DFT results

Within HSE06, ordered AlP0.8Sb0.2 in R3m, No. 160 (+0.75% uniaxial strain parallel to [0001]) is found to have a mean transverse strain of -0.148 %.
CrV2WN4 in P-6m2, No. 187 was studied in LDA, where its volume equals 9 Å³ per atom.
Nb2GeO6 in C2/c, No. 15 was studied in r²SCAN, where its hole mass (harmonic mean over directions) equals 1.458 m_e.
L21 TiCu2Al (biaxial ε∥ = -1.2%, (111) plane) was studied in MACE-MPA-0 (machine-learned potential), where its energy relative to the unstrained cell equals 4.150 meV/atom and its mean in-plane stress, positive in tension equals -4.115 GPa.
A two-dimensional crystal of platinum dioxide (fixed SnO2 cell) was studied in optB88-vdW, where its electron affinity equals 6.1 eV.
Within r²SCAN, Au2CuPbTe4 in I-42m is found to have a volume of 31 Å³ per atom.
Within EAM (force field), Co3PtCu in R3m, No. 160 is found to have a volume of 12 Å³ per atom.
Within HSE06+BSE, monoclinic benzene (C6H6) in P21/c, No. 14 (biaxial ε∥ = +1.5%, (001) plane) is found to have a binding energy of the lowest direct exciton of 2.216 eV and a refractive index at 589 nm with excitons of 1.875.
When C6Cl4O2 (P21/c) at ambient pressure is measured, the volume is 16.71 Å³/atom (123 K, diffraction). Within r2SCAN+rVV10, chloranil (C6Cl4O2) (external pressure of 4.5 GPa) is found to have a volume of 14 Å³ per atom.
Within HSE06, ordered PbSe0.75Te0.25 in Cmmm, No. 65 (remark: doubtful: it includes the strain energy of another functional's geometry) is found to have an energy relative to the Imm2 order of -5.477 meV/atom.
Within PBEsol, YFeIn in C2/m, No. 12 (external pressure of 2 GPa) is found to have a density of states within about 0.2 eV of the Fermi level of 0.741 states/eV per atom, a spin polarisation near the Fermi level of 23.49 % and a largest spin moment on one atom of 0.571 μB.
When Sc2GeO5 (C2/c) is measured, the volume is 12.69 Å³/atom (diffraction). Sc2GeO5 in C2/c, No. 15 was studied in PBEsol, where its volume equals 13 Å³ per atom.
Within r²SCAN, TiV2NiSi2 in R-3m, No. 166 (biaxial ε∥ = -3%, (0001) plane) is found to have a strain normal to the (0001) plane of 3.208 %.
Within vdW-DF-C09, CoNiCu3Al5 in P4mm, No. 99 is found to have a density of states within about 0.2 eV of the Fermi level of 0.281 states/eV per atom, a spin polarisation near the Fermi level of -11.82 % and a largest spin moment on one atom of 0.483 μB.
InB2N3 in P63/m, No. 176 (external pressure of 2 GPa) was studied in optB88-vdW, where its electron effective mass equals 0.28 electron masses.
Within Stillinger-Weber (force field), CdHgSSe in Ima2, No. 46 is found to have a volume of 26 Å³ per atom.